PBEsol gives MnZnAl4Te8 (space group C2) (-0.5% biaxial strain in the (001) plane) an a-axis length of 13.40 Å, a b lattice parameter of 5.861 Å, a length of lattice vector c of 11.82 Å, a ρ_calc of 4.965 g/cm3, an average distance from each atom to its closest neighbor of 2.638 Å and a smallest first-neighbour distance of manganese of 2.669 Å.

PBE gives cubic Ru8FePt7Bi8 (space group Fm-3m, no. 225) an a-axis length of 12.33 Å.

In the lab, Ni4B3 (C2/c) shows a = 6.428, b = 4.88, c = 7.819 Å (crystal structure refinement, on the paper's own axes) and a density of 7.43 g/cm³ (monoclinic, theoretical density from lattice). LDA gives monoclinic Ni4B3 an a-axis length of 6.261 Å, a b lattice parameter of 4.788 Å, a length of lattice vector c of 7.710 Å, a ρ_calc of 7.846 g/cm3, an average distance from each atom to its closest neighbor of 1.954 Å and an angle between the a and c axes of the conventional cell of 101.9 °.

When unstrained TiFe2 (MgZn2 type, P63/mmc) is measured, a = 4.786, c = 7.81 Å (69.5 at% Fe). LDA gives C14 Laves phase TiFe2 (-1.6% biaxial strain in the (0001) plane) an a-axis length of 4.513 Å, a length of lattice vector c of 7.659 Å, a ρ_calc of 7.844 g/cm3, an average distance from each atom to its closest neighbor of 2.375 Å, a smallest first-neighbour distance of titanium of 2.655 Å and a longest Ti bond length in the first coordination shell of 2.808 Å.

PBE+D3(BJ) predicts that hexagonal ordered GaSe0.5S0.5 (space group P-6m2, no. 187) has an a-axis length of 3.681 Å, a length of lattice vector c of 15.57 Å, a ρ_calc of 4.551 g/cm3 and an average distance from each atom to its closest neighbor of 2.406 Å.

PBE+D3(BJ) predicts that trigonal ordered Hf0.5Zr0.5SSe (space group P-3m1, no. 164) (-1% biaxial strain in the (0001) plane) has an a-axis length of 3.631 Å, a length of lattice vector c of 11.88 Å, a ρ_calc of 6.020 g/cm3, an average distance from each atom to its closest neighbor of 2.606 Å, a smallest first-neighbour distance of sulfur of 2.544 Å and a longest S bond length in the first coordination shell of 2.544 Å.

PBE+D3(BJ) gives HfTi4Se10 (space group P-3m1) an a-axis length of 3.534 Å, a length of lattice vector c of 29.41 Å, a ρ_calc of 6.054 g/cm3, an average distance from each atom to its closest neighbor of 2.568 Å, a smallest first-neighbour distance of hafnium of 2.633 Å and a longest Hf bond length in the first coordination shell of 2.633 Å.

In the lab, LaFe4As12 (Im-3) shows a = 8.325 Å. PBE gives filled skutterudite LaFe4As12 (space group Im-3, no. 204) an a-axis length of 8.360 Å.

When unstrained Fe3PO7 (R3m) is measured, the density is 4.06 g/cm³ (single crystal, 298 K, X-ray diffraction). When unstrained Fe3PO7 (rhombohedral, hexagonal setting, R3m) is measured, a = 8.004 Å (295 K, synchrotron X-ray powder diffraction). PBE predicts that grattarolaite (Fe3PO7) (space group R3m, no. 160) (-1.2% biaxial strain in the (0001) plane) (remark: not the ground state) has an a-axis length of 8.087 Å, a length of lattice vector c of 7.090 Å, a ρ_calc of 3.852 g/cm3, an average distance from each atom to its closest neighbor of 1.761 Å, a smallest first-neighbour distance of phosphorus of 1.548 Å and a longest P bond length in the first coordination shell of 1.589 Å.

PBEsol gives tetragonal CoNi2Sn6 (space group I4/mmm, no. 139) (-0.8% biaxial strain in the (001) plane) an a-axis length of 4.325 Å, a length of lattice vector c of 18.63 Å, a ρ_calc of 8.471 g/cm3, an average distance from each atom to its closest neighbor of 2.652 Å, a smallest first-neighbour distance of tin of 2.647 Å and a longest Sn bond length in the first coordination shell of 3.129 Å.

PBE predicts that hexagonal NiCo2SiGe (space group P-6m2, no. 187) (-3% biaxial strain in the (0001) plane) has an a-axis length of 3.676 Å, a length of lattice vector c of 5.089 Å, a ρ_calc of 7.731 g/cm3, an average distance from each atom to its closest neighbor of 2.327 Å, a smallest first-neighbour distance of germanium of 2.463 Å and a longest Ge bond length in the first coordination shell of 2.545 Å.

r2SCAN predicts that orthorhombic Pb2Si (space group Imm2, no. 44) (-0.75% uniaxial strain along [100]) has an a-axis length of 4.468 Å, a b lattice parameter of 13.68 Å, a length of lattice vector c of 6.574 Å, a ρ_calc of 7.317 g/cm3, an average distance from each atom to its closest neighbor of 2.740 Å and a smallest first-neighbour distance of lead of 2.688 Å.

PBEsol predicts that trigonal TiPbCSn (space group P3m1, no. 156) has an a-axis length of 3.408 Å, a length of lattice vector c of 16.24 Å, a ρ_calc of 7.846 g/cm3, an average distance from each atom to its closest neighbor of 2.395 Å, a smallest first-neighbour distance of tin of 2.119 Å and a longest Sn bond length in the first coordination shell of 2.138 Å.

PBE predicts that Y2TaNbO8 (space group C222) (at 3 GPa) has an a-axis length of 5.662 Å, a b lattice parameter of 11.00 Å, a length of lattice vector c of 5.661 Å, a ρ_calc of 5.461 g/cm3, an average distance from each atom to its closest neighbor of 2.016 Å and a smallest first-neighbour distance of oxygen of 1.964 Å.

Measurements on unstrained Ge (4-layer polytype, P63/mmc) find a = 3.99, c = 13.107 Å (powder X-ray diffraction refinement). Measurements on unstrained Ge (Fd-3m) find a density of 5.36 g/cm³ (298 K). PBE predicts that 4H-Ge (-1.2% biaxial strain in the (0001) plane) has an a-axis length of 4.025 Å, a length of lattice vector c of 13.40 Å, a ρ_calc of 5.132 g/cm3, an average distance from each atom to its closest neighbor of 2.475 Å, a smallest first-neighbour distance of germanium of 2.475 Å and a longest Ge bond length in the first coordination shell of 2.509 Å.

r2SCAN+D3(BJ) predicts that trigonal TaWS2Se2 (space group P3m1, no. 156) (+1% biaxial strain in the (0001) plane) has an a-axis length of 3.340 Å, a length of lattice vector c of 25.24 Å, a ρ_calc of 7.992 g/cm3, an average distance from each atom to its closest neighbor of 2.497 Å, a smallest first-neighbour distance of selenium of 2.546 Å and a longest Se bond length in the first coordination shell of 2.584 Å.

PBEsol gives tetragonal TiRuIrAl (space group P4mm, no. 99) an a-axis length of 3.040 Å, a length of lattice vector c of 5.987 Å, a ρ_calc of 11.05 g/cm3, an average distance from each atom to its closest neighbor of 2.601 Å, a smallest first-neighbour distance of aluminum of 2.605 Å and a longest Al bond length in the first coordination shell of 3.076 Å.

r2SCAN predicts that K3RbO2 (space group Pn-3m) (at 4 GPa) has an a-axis length of 6.264 Å, a ρ_calc of 3.172 g/cm3, an average distance from each atom to its closest neighbor of 2.712 Å and an avg. NN distance at the Rb site (4 neighbors) of 2.712 Å.

r2SCAN gives In2TeS (space group Ima2) (at 2 GPa) an a-axis length of 6.763 Å, a b lattice parameter of 8.110 Å, a length of lattice vector c of 8.114 Å, a ρ_calc of 5.810 g/cm3, an average distance from each atom to its closest neighbor of 2.792 Å and a smallest first-neighbour distance of tellurium of 2.808 Å.

rVV10 gives SnPtSe4 (space group P-3m1) (-1% biaxial strain in the (0001) plane) an a-axis length of 3.844 Å, a length of lattice vector c of 11.31 Å, a ρ_calc of 7.222 g/cm3, an average distance from each atom to its closest neighbor of 2.669 Å, a smallest first-neighbour distance of platinum of 2.575 Å and a longest Pt bond length in the first coordination shell of 2.575 Å.

PBEsol gives orthorhombic MnFe2Co2 (space group Imm2, no. 44) (remark: doubtful) an a-axis length of 2.433 Å, a b lattice parameter of 3.453 Å, a length of lattice vector c of 12.23 Å, a ρ_calc of 9.195 g/cm3, an average distance from each atom to its closest neighbor of 2.427 Å and a smallest first-neighbour distance of cobalt of 2.418 Å.

PBEsol predicts that HfZrSi2O8 (space group I-4) has an a-axis length of 4.726 Å, a length of lattice vector c of 10.41 Å, a ρ_calc of 6.481 g/cm3 and an average distance from each atom to its closest neighbor of 1.739 Å.

r2SCAN predicts that hexagonal Pd8In3Sn (space group P-6m2, no. 187) has an a-axis length of 4.538 Å, a length of lattice vector c of 11.27 Å, a ρ_calc of 10.86 g/cm3, an average distance from each atom to its closest neighbor of 2.686 Å, a smallest first-neighbour distance of tin of 2.620 Å and a longest Sn bond length in the first coordination shell of 2.973 Å.

PBEsol gives orthorhombic TiTaGe2 (space group Pmm2, no. 25) an a-axis length of 2.957 Å, a b lattice parameter of 4.215 Å, a length of lattice vector c of 5.160 Å, a ρ_calc of 9.659 g/cm3, an average distance from each atom to its closest neighbor of 2.706 Å and a smallest first-neighbour distance of germanium of 2.697 Å.

PBEsol gives hexagonal ordered BaCuP0.5Sb0.5 (space group P-6m2, no. 187) (+3% biaxial strain in the (0001) plane) an a-axis length of 4.478 Å, a length of lattice vector c of 9.091 Å, a ρ_calc of 5.833 g/cm3, an average distance from each atom to its closest neighbor of 2.843 Å, a smallest first-neighbour distance of copper of 2.585 Å and a longest Cu bond length in the first coordination shell of 2.585 Å.

PBE+D3(BJ) predicts that rhombohedral YLiH2F2 (space group R3m, no. 160) has an a-axis length of 3.791 Å, a length of lattice vector c of 17.70 Å, a ρ_calc of 3.073 g/cm3 and an average distance from each atom to its closest neighbor of 2.204 Å.

PBE predicts that rhombohedral AlGaZnO4 (space group R3m, no. 160) (+3% uniaxial strain along [11-20]) has an a-axis length of 3.137 Å, a length of lattice vector c of 25.94 Å, a ρ_calc of 4.978 g/cm3, an average distance from each atom to its closest neighbor of 1.938 Å, a smallest first-neighbour distance of aluminum of 1.979 Å and a longest Al bond length in the first coordination shell of 2.096 Å.

PBE+D3(BJ) predicts that monoclinic ordered Zr0.5Ti0.5SeTe (space group P2/m, no. 10) (-1.6% biaxial strain in the (001) plane) has an a-axis length of 6.165 Å, a b lattice parameter of 3.617 Å, a length of lattice vector c of 6.459 Å, a ρ_calc of 6.370 g/cm3, an average distance from each atom to its closest neighbor of 2.654 Å and a smallest first-neighbour distance of selenium of 2.589 Å.

As measured, CuAlSe2 (I-42d) has a = 5.617, c = 10.92 Å (chalcopyrite, 298 K) and a density of 4.7 g/cm³ (chalcopyrite). PBE gives chalcopyrite CuAlSe2 an a-axis length of 5.652 Å, a length of lattice vector c of 11.16 Å, a ρ_calc of 4.631 g/cm3 and an average distance from each atom to its closest neighbor of 2.434 Å.

PBE predicts that Nb4Mn5Ni3 (space group P-6m2) has an a-axis length of 4.828 Å and a length of lattice vector c of 7.805 Å.

PBEsol gives rhombohedral LiInTi2O6 (space group R3, no. 146) an a-axis length of 5.108 Å, a length of lattice vector c of 14.28 Å, a ρ_calc of 4.840 g/cm3 and an average distance from each atom to its closest neighbor of 1.910 Å.

PBE gives tetragonal ordered CuIn0.5Al0.5S2 (space group I-4, no. 82) (+1% biaxial strain in the (001) plane) an a-axis length of 5.508 Å, a length of lattice vector c of 10.76 Å, a ρ_calc of 4.039 g/cm3, an average distance from each atom to its closest neighbor of 2.332 Å, a smallest first-neighbour distance of copper of 2.328 Å and a longest Cu bond length in the first coordination shell of 2.352 Å.